Within MACE-MPA-0 (machine-learned potential), KSrBi in P6_3/mmc is found to have a V/N of 37 Å3/atom.
NbRuCo in P6_3/mmc was studied in DFT (r2SCAN), where its V/N equals 14 Å3/atom.
Within SevenNet-l3i5 (machine-learned potential), Ca3Mg4 in I4/mmm is found to have a V/N of 31 Å3/atom.
Within MACE-MPA-0+D3(BJ) (machine-learned potential), Hf2PtS2Se4 in Cm is found to have a V/N of 22 Å3/atom.
BeMg2SeS2 in Cm was studied in DFT (r2SCAN), where its V/N equals 21 Å3/atom.
TiV3N2 in Imma was studied in PET-OMAD-S (machine-learned potential), where its V/N equals 11 Å3/atom.
MnFe2Ni in R-3m was studied in DFT-PBEsol (remark: doubtful), where its V/N equals 10 Å3/atom.
LaPdGa2Al4 in P4/mmm was studied in rMS-RPBEl, where its V/N equals 19 Å3/atom.
Within DFT (r2SCAN), PtSnTe in Pca2_1 is found to have a V/N of 23 Å3/atom.
Within DFT (r2SCAN), InAl3As3Sb in Cm is found to have a V/N of 26 Å3/atom.
La2AsN in P4/mmm was studied in MACE-MPA-0 (machine-learned potential), where its V/N equals 24 Å3/atom.
Within DFT (LDA), γ-ZrH in P42/mmc is found to have a V/N of 12 Å3/atom. In the lab, it shows a volume of 13.01 Å³/atom (diffraction).
Within DFT (r2SCAN), CoAuIn in Imma is found to have a V/N of 19 Å3/atom.
Pt5Cu in C2/m was studied in MEAM (force field), where its V/N equals 15 Å3/atom.
Within SevenNet-l3i5+D3(BJ) (machine-learned potential), GdYSc2O6 in Pmn2_1 is found to have a V/N of 12 Å3/atom.
Ca2Ru4B2SnSi3 in I4mm was studied in hybrid DFT (HSE06), where its V/N equals 16 Å3/atom.
Within PET-OMat-S (machine-learned potential), TaVSi in P4/nmm is found to have a V/N of 15 Å3/atom.
Within hybrid DFT (HSE06), ZnCd3Ge4N8 in P1 is found to have a V/N of 13 Å3/atom.
Ti5FeN6 in C2/m was studied in DFT (r2SCAN) (remark: not the ground state), where its V/N equals 9 Å3/atom.
RuRhAlSi in F-43m was studied in PET-MAD-S 1.6 (machine-learned potential), where its V/N equals 13 Å3/atom.
Within r2SCAN+rVV10, Hf2O in Pnnm is found to have a V/N of 15 Å3/atom.
Within MACE-MPA-0 (machine-learned potential), monoclinic NiWO4 (remark: not the ground state) is found to have a V/N of 11 Å3/atom. Measurements on NiWO4 (P2/c) find a volume of 10.65 Å³/atom (diffraction).
Ti2VTa2C5 in Cm was studied in DFT (r2SCAN), where its V/N equals 10 Å3/atom.
Mg2Zn8Se2Te5S3 in Pm was studied in DFT (r2SCAN), where its V/N equals 25 Å3/atom.